Calculated properties

Compound, Space group, System, Method, Remark, Result, measured
Pt2IrCr9Sc2, "Cmcm, orthorhombic", -, PBE, -, largest spin moment on one atom 0.000 μB, -
Cr2Br5, "C2/c, monoclinic", -, PBE, -, largest spin moment on one atom 3.412 μB, -
Fe2AlO4 spinel, Fd-3m, -, PBEsol, -, largest spin moment on one atom 3.648 μB, -
rutile-type MnF2, -, -, PBEsol, -, largest spin moment on one atom 4.517 μB, "ordered moment = 5 μB (rutile, for Mn)"
MnFe2Al, I4/mmm, -, WC, -, largest spin moment on one atom 2.246 μB, -
filled skutterudite Ru4EuP12, -, -, PBE+U, -, largest spin moment on one atom 6.599 μB, -
YMn4Ni3O12, Im-3, -, r²SCAN, -, largest spin moment on one atom 3.110 μB, -
Co2ThGe2, "P4/nmm, tetragonal", alternating spin-up and spin-down (110) planes, PBEsol, doubtful, largest spin moment on one atom 0.223 μB, -
VLaO2S, "P4/mmm, tetragonal", P = 4 GPa, PBEsol, doubtful, largest spin moment on one atom 0.365 μB, -
NiCoF2Cl2, Cmmm, -, PBE, -, largest spin moment on one atom 2.489 μB, -
inverse Heusler Mn2CoAl, F-43m, on the lattice of Mn2CoSi, r2SCAN+rVV10, -, largest spin moment on one atom 3.430 μB, -
SrFe3O4, R-3c, -, r²SCAN, -, largest spin moment on one atom 3.620 μB, -
CdCl2-type NiI2, "R-3m, rhombohedral", -, rev-vdW-DF2, -, largest spin moment on one atom 1.149 μB, "ordered moment = 1.6 μB (for Ni, 4.2 K, neutron diffraction)"
V3YSrO7, "Cmm2, orthorhombic", -, r²SCAN, -, largest spin moment on one atom 1.780 μB, -
Li4MnCo3O8, R-3m, -2% biaxial strain in the (0001) plane, PBEsol, -, largest spin moment on one atom 2.257 μB, -
MoZrTaS6, -, sheet, HSE06, -, largest spin moment on one atom 2.099 μB, -
K3Ca2VO6, Fddd, -, r²SCAN, -, largest spin moment on one atom 0.000 μB, -
Al2Fe2CaO7, "R-3c, rhombohedral", -, r²SCAN, -, largest spin moment on one atom 3.980 μB, -
Fe2CsP6O18, "Cm, monoclinic", -, r²SCAN, -, largest spin moment on one atom 4.010 μB, -
ZnMn2La7, "P4/mbm, tetragonal", -, PBE, -, largest spin moment on one atom 2.840 μB, -
LiCr3O8, Pnnm, -, r2SCAN0, not the ground state, largest spin moment on one atom 2.430 μB, -
MnCaS3, "P6_3mc, hexagonal", -, LDA, -, largest spin moment on one atom 2.632 μB, -
Cr2Ca2O5, "Pbam, orthorhombic", (001)-plane biaxial strain: +1%, HSE06, not the ground state, largest spin moment on one atom 2.834 μB, -
EuS, "Fm-3m, cubic", -, PBE, -, largest spin moment on one atom 7.053 μB, -
Mo3TaS5Se3, "P3m1, trigonal", (0001)-plane biaxial strain: +3%, LDA, doubtful, largest spin moment on one atom 0.008 μB, -
NiMn6SnO12, Cm, -, PBE+U, -, largest spin moment on one atom 4.000 μB, -
Al2FeBiO6, "R3, rhombohedral", -, PBE, not the ground state, largest spin moment on one atom 3.776 μB; hole mass (harmonic mean over directions) 1.636 m_e, -
Ta3Mn4C7, Cmcm, -, PBE, -, largest spin moment on one atom 1.960 μB, -
VBiMnO5, "P-1, triclinic", -, r²SCAN, -, largest spin moment on one atom 4.500 μB, -
SnCo7O12, "R-3, rhombohedral", -, PBE+U, -, largest spin moment on one atom 1.850 μB, -
CrBr3, -, isolated sheet, PBEsol, -, largest spin moment on one atom 2.767 μB, -
MnZnTe2, "Cm, monoclinic", -, WC, -, largest spin moment on one atom 3.955 μB, -